Calculated properties

1. monoclinic scandium indium nitride Sc2InN3 [C2/m]: PET-OMAD-S (machine-learned potential) formation energy -1.32 eV/atom
2. 1T-CrSe2: r2SCAN meta-GGA density of states within about 0.2 eV of the Fermi level 0.502 states/eV per atom, mean Fermi velocity 4.633 10⁵ m/s, spin polarisation near the Fermi level 49.94 %, largest spin moment on one atom 2.916 μB
3. Ti3MoAl8 [Imm2], -3% uniaxial strain along [100]: r2SCAN meta-GGA density of states within about 0.4 eV of the Fermi level 0.497 states/eV per atom
4. cubic Co3NiTi4 intermetallic [Im-3m]: PET-OMat-S (machine-learned potential) shear modulus (Hill average) 38.38 GPa, Young's modulus (Hill average) 106.2 GPa, elastic constant C11 179.2 GPa, elastic constant C12 136.9 GPa, elastic constant C44 57.19 GPa, Poisson's ratio (Hill average) 0.383
5. monoclinic PdNi3Ge2Si2 [Pm], under biaxial strain of -1.5% in the (001) plane: GGA-PBEsol volume 13.0 Å³/atom
6. rhombohedral indium gallium aluminum phosphide In2GaAlP4 [R3m], at the lattice parameters of In2GaAlAs4: GGA-PBEsol hole mass (harmonic mean over directions) 0.111 m_e
7. trigonal indium gallium nitride In2GaN3 [P3m1]: r2SCAN meta-GGA elastic Debye temperature 428.1 K
8. CuAu-ordered InGaP2 [P-4m2]: PBEsol+D3(BJ) formation energy -0.24 eV/atom
9. zinc-blende SiGe [F-43m]: GFN1-xTB (tight binding) shear modulus (Hill average) 39.08 GPa, Young's modulus (Hill average) 100.1 GPa, energy relative to the Imm2 structure 12.37 meV/atom, Poisson's ratio (Hill average) 0.281, Vickers hardness (empirical estimate) 5.900 GPa
10. B2 YMg [Pm-3m]: GGA-PBE volume 28.1 Å³/atom; vs experiment: volume 27.20 Å³/atom (diffraction)
11. monoclinic WMo5 intermetallic [C2/m], under biaxial strain of +3% in the (100) plane: r2SCAN meta-GGA volume 16.3 Å³/atom
12. ZrTiS2Se2 [P3m1], -1.5% biaxial strain in the (0001) plane: MACE-MPA-0+D3(BJ) (machine-learned potential) (remark: without LO-TO splitting) highest zone-center phonon frequency 332 cm-1
13. cubic Al [Fm-3m], under biaxial strain of -2.4% in the (110) plane: GGA-PBEsol volume 15.9 Å³/atom; vs experiment: unstrained Al (Fm-3m): volume 16.60 Å³/atom (diffraction)
14. trigonal TaWCO [P3m1]: GGA-PBE formation energy -0.50 eV/atom
15. monoclinic CrGa4 intermetallic [C2/m], under biaxial strain of +1% in the (001) plane: PET-OMat-S (machine-learned potential) (remark: doubtful: it relaxed to a cell whose proportions differ from the given one's by over 8%) volume 15.3 Å³/atom
16. triclinic ordered Cd0.25Zn0.75O [P1]: mBJ theoretical band gap 2.11 eV; vs experiment: Cd0.25Zn0.75O (alloy, P63mc): band gap 2.46 eV (film, near-band-edge luminescence)
17. orthorhombic tridymite (SiO2) [C2221], -0.75% biaxial strain in the (001) plane: MACE-MPA-0 (machine-learned potential) energy relative to the unstrained cell 0.357 meV/atom, mean in-plane stress, positive in tension -0.496 GPa
18. monoclinic Ga2Al2SiO8 [C2/m]: GGA-PBEsol theoretical smallest direct gap 3.102 eV
19. ordered Ga2Se0.5S2.5, sheet, at the lattice parameters of Sc4SeS5: PBEsol0 (remark: doubtful) electron affinity 3.23 eV
20. zinc-blende ZnS [F-43m], under biaxial strain of +0.8% in the (001) plane: DFT-LDA hole mass (harmonic mean over directions) 0.344 m_e, energy relative to the unstrained cell 0.685 meV/atom; vs experiment: unstrained ZnS (zincblende, F-43m): hole mass 0.59 m_e (300 K)
21. Mg3P2 [Pn-3m]: GGA-PBE formation energy -0.50 eV/atom; vs experiment: Mg3P2 (Ia-3): formation enthalpy -464.6 kJ/mol (298 K, relative to white phosphorus)
22. rhombohedral ordered AlP0.5As0.5 [R3m], under biaxial strain of +1.2% in the (0001) plane: GFN1-xTB (tight binding) energy relative to the unstrained cell 2.718 meV/atom, mean in-plane stress, positive in tension 1.656 GPa
23. tetragonal ordered CdS0.5Se0.5 [P4/mmm], uniaxial strain ∥ [001]: +0.8%: r2SCAN+D4 energy relative to the unstrained cell 0.450 meV/atom, uniaxial stress, positive in tension 0.836 GPa
24. cubic Ca3SiS [Pm-3m]: AM05 (remark: doubtful: the gap is so narrow that the bands may be crossed or inverted) theoretical smallest direct gap 0.045 eV
25. tetragonal FeCo2Ni intermetallic [I4/mmm]: SevenNet-l3i5 (machine-learned potential) formation energy -0.06 eV/atom
26. Cd3S2Te [P-3m1]: GGA-PBE density 6.288 g/cm³, mean distance to the nearest neighbour 2.814 Å, lattice constant a 4.007 Å, lattice constant c 10.04 Å, mean distance from the Cd site to its 6 nearest neighbours 2.860 Å
27. monoclinic cadmium manganese sulfide CdMnS2 [Cm], uniaxial strain ∥ [100]: +2.4%: DFT-LDA largest spin moment on one atom 4.425 μB, energy relative to the unstrained cell 2.007 meV/atom, uniaxial stress, positive in tension 1.284 GPa
28. delafossite-type CuTaN2, uniaxial strain ∥ [1-100]: -1%: GGA-PBE volume 12.5 Å³/atom; vs experiment: unstrained CuTaN2 (R-3m): volume 12.38 Å³/atom (293 K, diffraction)
29. hexagonal Cu2PBr [P-6m2], P = 6 GPa: PBE+D3(BJ) lattice constant a 3.859 Å, lattice constant c 16.88 Å, density 5.444 g/cm³, mean distance to the nearest neighbour 2.266 Å, shortest distance from Cu to its first shell of neighbours 2.228 Å, longest distance from Cu to its first shell of neighbours 2.494 Å
30. hexagonal hafnium nitride HfN [P63mc]: GGA-PBE volume 14.9 Å³/atom; vs experiment: HfN (Fm-3m): volume 11.53 Å³/atom (diffraction)
31. trigonal Zr2Mo2Se3Te5 [P3m1]: rev-vdW-DF2 density 6.754 g/cm³, mean distance to the nearest neighbour 2.743 Å, lattice constant a 3.608 Å, lattice constant c 27.25 Å, mean distance from the Zr site to its 6 nearest neighbours 2.789 Å
32. monoclinic BiSbTe3 [Cm]: PBE+D3(BJ) (remark: doubtful: the gap is so narrow that the bands may be crossed or inverted) theoretical smallest direct gap 0.083 eV